Relaxed structures from a DFT study of InP (F-43m) with Ga on 6.25% of the In sites (1.2×10²¹ cm⁻³); periodic array of neutral dopants, at the undoped r2SCAN+rVV10 lattice

They can include metastable forms, forms that only their symmetry keeps from distorting, and reference structures, such as a clean host or a free molecule. Many lattices were held, and may come from another functional.

A doped cell (GaIn15P16), relaxed in r2SCAN on the undoped crystal's lattice:
{"group": "I-43m", "cell": {"a": 11.771}, "sites": [["Ga", "2a", 0, 0, 0], ["In", "6b", 0, 0, 0.5], ["In", "24g", 0.0004, 0.2476, 0.7524], ["P", "8c", 0.1179, 0.1179, 0.1179], ["P", "24g", 0.1243, 0.3738, 0.3738]]}
